DFT results

GGA-PBEsol gives the (001) surface of tetragonal HgP2 [P43212] (9.8 Å film) an ionisation energy of 4.8 eV. AM05 gives tetragonal PdSi [P4/nmm] an average volume per atom of 14 Å3/atom. As measured, PdSi (Pnma) has a volume of 14.51 Å³/atom (diffraction).